Crystal, Symmetry, Case, Functional, Remark, Result, experimental value
SnGa4As2Se, I-42m, -, optB86b-vdW, -, calculated band gap 0.00 eV, -
Ge3Sn3S4Se2, P3m1, -, PET-OMat-S (machine-learned potential), -, bulk modulus 35 GPa, -
BiSc4Sb3, Cmmm, -, AM05, -, volume 24.9 Å³/atom, -
PbSrBa2S4, P2/m, -, DFT-PBEsol, without LO-TO splitting, top optical phonon 233 cm-1, -
BiInO4, Cmmm, -, DFT-r2SCAN, without LO-TO splitting, top optical phonon 679 cm-1, -
HfV2Al2In2, Imm2, -, DFT-PBEsol, -, volume 17.1 Å³/atom, -
Ta2K3AsO9, P-3m1, -, DFT-r2SCAN, -, lowest optical phonon at the zone centre (negative if imaginary) 161.1 cm⁻¹; mean electronic relative permittivity 4.672; long-wavelength refractive index (mean over directions) 2.162; birefringence (extraordinary less ordinary index) -0.004, -
GaNiP, F-43m, -, r²SCAN+rVV10, -, volume 13.8 Å³/atom, -
Fe4Y2Si3Ge, Amm2, "+2.4% biaxial strain in the (001) plane, other dimensions held", PET-OMat-S (machine-learned potential), without LO-TO splitting, top optical phonon 390 cm-1, -
Gadox (Gd2O2S), -, -, DFT-HSE06, -, volume 17.2 Å³/atom, volume 17.12 Å³/atom (diffraction)
Mg2Ge2As3P, C2, -, PET-OMAD-S (machine-learned potential), -, transverse speed of sound in a polycrystal 2.563 km/s; elastic Debye temperature 296.1 K, -
trigonal silver fulminate (AgNCO), -, at 12 GPa, r²SCAN+D3(BJ)-ATM, -, volume 12.3 Å³/atom, AgNCO (R-3) at ambient pressure: volume 16.27 Å³/atom (diffraction)
Mg4GeS5, I4, -, PET-MAD-S 1.6 (machine-learned potential), -, elastic constant C44 45.06 GPa; Poisson's ratio (Hill average) 0.228; longitudinal speed of sound in a polycrystal 6.810 km/s; transverse speed of sound in a polycrystal 4.042 km/s; elastic Debye temperature 505.2 K, -
AgZn2InS4, I-42m, -, DFT-HSE06, -, calculated band gap 2.18 eV, Ag0.5In0.5ZnS2 (alloy): optical gap 1.95 eV (solid solution of ZnS and AgInS2)
In2K3Cl5, I4/mmm, -, DFT-PBEsol, -, bulk modulus 20 GPa, -
AlInAgZr, Pmmm, -, DFT-r2SCAN, -, "density of states within about 0.2 eV of the Fermi level 0.337 states/eV per atom; mean Fermi velocity 6.282 10⁵ m/s; Drude plasma energy (mean over directions) 4.598 eV; resistivity times mean free path, ρλ (mean over directions) 17.59 10⁻¹⁶ Ω m²", -